First-principles data

r²SCAN predicts that hafnium germanate (space group Cmmm) (-0.8% biaxial strain in the (010) plane, indexed on the ordered cell) has a calculated widest gap in the density of states around E$_{F}$ of 2.310 eV and a calculated electronic gap between occupied and empty levels of 2.310 eV.
LDA predicts that neutral v$_{Mo}$ (site 1 of 2) in beta′-molybdic anhydride (periodic cell with 32 atoms) has a calculated widest gap in the density of states around E$_{F}$ of 0.737 eV and a calculated electronic gap between occupied and empty levels of 0.737 eV. In experiments on undoped MoO3 (Pnma), the band gap is 2.8 eV (powder, diffuse reflectance).
PBE0@PBE gives neutral Se$_{Pb}$ (next to 6 Se) in CdPb$_{3}$Se$_{2}$Te$_{2}$ (space group R-3m) (periodic cell with 32 atoms) a calculated widest gap in the density of states around E$_{F}$ of 1.288 eV and a calculated electronic gap between occupied and empty levels of 1.288 eV.
PBE0@PBE gives neutral Se$_{Te}$ (site 1 of 3) in ordered Sb$_{2}$Se$_{0.5}$Te$_{2.5}$ (space group P-1) (periodic cell with 30 atoms) (remark: doubtful) a calculated widest gap in the density of states around E$_{F}$ of 0.419 eV and a calculated electronic gap between occupied and empty levels of 0.419 eV.